First-principles data

Compound, Symmetry, Case, expt., Theory, Remark, Result
Zr4AlIn, Cm, -, -, DFT (LDA), -, mean density of states in a window of roughly ±0.4 eV centred on EF 0.992 states/eV per atom
Mg6Zn4CdSi, Cmmm, -, -, DFT-r2SCAN, doubtful, mean density of states in a window of roughly ±0.4 eV centred on EF 0.295 states/eV per atom
ZrSeTe, P-1, on the lattice of ReSeTe, -, mTASK, -, mean density of states in a window of roughly ±0.4 eV centred on EF 0.306 states/eV per atom
Y₃MgLi₂S₆, C2/m, -, -, rMS-RPBEl, -, mean density of states in a window of roughly ±0.4 eV centred on EF 0.228 states/eV per atom
Nb₂TiPtS₈, P3m1, 4.5 GPa, -, r2SCAN+D3(BJ), -, mean density of states in a window of roughly ±0.4 eV centred on EF 0.355 states/eV per atom
Ga₄Cu₄La₃, I-43m, -, -, DFT-PBEsol, -, mean density of states in a window of roughly ±0.4 eV centred on EF 0.497 states/eV per atom
IrCo₃Na₄Te₈, R-3m, keeping the Ag₄Co₃IrTe₈ lattice, -, r2SCAN+rVV10, -, mean density of states in a window of roughly ±0.4 eV centred on EF 0.240 states/eV per atom
TaPtTe5, Cmcm, "+3% biaxial strain in the (010) plane, other dimensions held", -, rev-vdW-DF2, -, mean density of states in a window of roughly ±0.4 eV centred on EF 0.351 states/eV per atom; E_strained − E_unstrained 22.33 meV/atom; mean biaxial stress (tension positive) 3.922 GPa
TiNiAl6, C2/m, C2/m order with 50% unlike pairs, -, DFT-PBEsol, -, mean density of states in a window of roughly ±0.4 eV centred on EF 0.445 states/eV per atom
Sn₃In₂S₃Te₃, R3m, keeping the In₂Ge₃S₃Te₃ lattice, -, rVV10, -, mean density of states in a window of roughly ±0.4 eV centred on EF 0.338 states/eV per atom
Ag₂Sb₂MnSe₆, C2, "C2 ordered phase, 67% dissimilar pairs", -, DFT-r2SCAN, -, mean density of states in a window of roughly ±0.4 eV centred on EF 0.380 states/eV per atom; spin polarisation in the vicinity of the Fermi level 38.55 %; highest spin magnetic moment among all atomic sites 4.253 μB; energy difference ΔE with respect to the C2/m ordered configuration 4.844 meV/atom
Cr₆Fe₇, R-3m, under biaxial strain of +1% in the (0001) plane, -, DFT-r2SCAN, -, mean density of states in a window of roughly ±0.4 eV centred on EF 0.976 states/eV per atom; spin polarisation in the vicinity of the Fermi level 28.30 %; highest spin magnetic moment among all atomic sites 3.396 μB; E_strained − E_unstrained 0.925 meV/atom; mean biaxial stress (tension positive) 1.604 GPa
ordered Ta₀.₅Nb₀.₅, Pmm2, -, -, DFT-HSE06, -, mean density of states in a window of roughly ±0.4 eV centred on EF 1.147 states/eV per atom
TaZrHfTiSe₈, Cm, 2 GPa, -, optB88-vdW, -, mean density of states in a window of roughly ±0.4 eV centred on EF 0.369 states/eV per atom
GeW₄Se₁₀, P-3m1, keeping the HfW₄Se₁₀ lattice, -, GFN1-xTB (tight binding), -, mean density of states in a window of roughly ±0.4 eV centred on EF 0.375 states/eV per atom
Ni₃PdTi₂HfP₄, Pm, under biaxial strain of +2% in the (001) plane, -, SCAN, -, mean density of states in a window of roughly ±0.4 eV centred on EF 0.352 states/eV per atom
SbNi₈CuSn₂, P3m1, -, -, DFT-r2SCAN, -, mean density of states in a window of roughly ±0.4 eV centred on EF 0.679 states/eV per atom
In5SbS4Te5, P3m1, on the lattice of Bi5SbS4Te5, -, r2SCAN+D3(BJ), -, mean density of states in a window of roughly ±0.4 eV centred on EF 0.265 states/eV per atom
Pd₂NCl, P-6m2, -, -, DFT-r2SCAN, -, mean density of states in a window of roughly ±0.4 eV centred on EF 0.834 states/eV per atom
Sc₄La₄Ge₄CN, Cmmm, "ε = +2.4% along [100], all other strain components zero", -, SG4, -, mean density of states in a window of roughly ±0.4 eV centred on EF 0.517 states/eV per atom
Fe₃GeTe₂, P6₃/mmc, -, "ordered moment = 1.625 μB (for Fe, saturation moment per Fe at 0 K)", optB88-vdW, -, mean density of states in a window of roughly ±0.4 eV centred on EF 0.848 states/eV per atom; spin polarisation in the vicinity of the Fermi level -22.78 %; highest spin magnetic moment among all atomic sites 2.426 μB
BaSb4O6, P4/mmm, -, -, DFT-PBEsol, -, mean density of states in a window of roughly ±0.4 eV centred on EF 0.138 states/eV per atom
PdGaAu₂Zr₈, P422, keeping the Zr₈Cu₂GaPd lattice, -, DFT-r2SCAN, -, mean density of states in a window of roughly ±0.4 eV centred on EF 1.072 states/eV per atom
In₅Ag, I4/mcm, 3 GPa, -, MS1, doubtful, mean density of states in a window of roughly ±0.4 eV centred on EF 0.335 states/eV per atom
MoTa₂W₆Nb₃, Immm, 3 GPa, -, HISS, -, mean density of states in a window of roughly ±0.4 eV centred on EF 0.531 states/eV per atom
GaCo₄Fe₈Ge₃, P-43m, -, -, DFT-r2SCAN, -, mean density of states in a window of roughly ±0.4 eV centred on EF 0.667 states/eV per atom; spin polarisation in the vicinity of the Fermi level -45.13 %; G_VRH 77.32 GPa; Hill Young's modulus EH 202.9 GPa; second-order elastic constant C11 221.5 GPa; second-order elastic constant C12 158.9 GPa
Cu₂CaO₃, Pmmn, -3% [100] uniaxial strain, -, DFT-r2SCAN, -, mean density of states in a window of roughly ±0.4 eV centred on EF 0.285 states/eV per atom; E_strained − E_unstrained 4.934 meV/atom
NbTa₄CrB₆, P2/m, keeping the CrTa₄NbC₆ lattice, -, DFT-HSE06, -, mean density of states in a window of roughly ±0.4 eV centred on EF 0.193 states/eV per atom
Ga₃In₃PSb₅, Pmm2, -, -, DFT (LDA), -, mean density of states in a window of roughly ±0.4 eV centred on EF 0.403 states/eV per atom
CuZn₃Ir₄V₄, I4mm, -, -, DFT-r2SCAN, -, mean density of states in a window of roughly ±0.4 eV centred on EF 0.370 states/eV per atom
Ni3Cd, I4/mmm, spins alternating (100) planes, -, DFT-PBEsol, "doubtful: the run may have ended in a false, metastable or unconverged electronic or spin state", mean density of states in a window of roughly ±0.4 eV centred on EF 1.398 states/eV per atom; highest spin magnetic moment among all atomic sites 0.366 μB; energy with respect to the ferromagnetically initialized state 3.39 meV per Ni atom
Ni₇W₆, R-3m, under biaxial strain of +0.5% in the (0001) plane, -, DFT-r2SCAN, -, mean density of states in a window of roughly ±0.4 eV centred on EF 1.036 states/eV per atom; E_strained − E_unstrained 1.112 meV/atom; mean biaxial stress (tension positive) 2.803 GPa